formula & symmetry & case & method & remark & result & lab value \\
\hline
Sn$_2$PtS$_3$Se$_3$ & Cm & +1% (001) biaxial strain & HSE06 & - & calculated smallest direct gap 1.837 eV & - \\
ScBa$_2$TaO$_6$ & Amm2 & - & sX-LDA & - & calculated smallest direct gap 2.666 eV & ScBa2TaO6 (Fm-3m): band gap 4.66 eV (powder, diffuse reflectance) \\
CaCu$_2$SiO$_4$ & I-42m & - & HSE06 & doubtful: it relaxed to a cell whose proportions differ from the given one's by over 8% & calculated smallest direct gap 2.153 eV; directionally averaged hole effective mass (harmonic mean) 2.847 m_e; polycrystalline shear modulus in the Voigt-Reuss-Hill approximation 30.34 GPa; Young's modulus (Voigt–Reuss–Hill average) 82.85 GPa; C11 182.6 GPa; C12 111.7 GPa & - \\
KAg$_2$SbSe$_4$ & I-42m & (100) biaxial strain, ε$_∥$ = +1%, ε$_⊥$ = 0 & HSE06 & - & calculated smallest direct gap 1.835 eV; strain-induced change in total energy 0.977 meV atom⁻¹; average in-plane stress (tensile positive) 0.561 GPa & - \\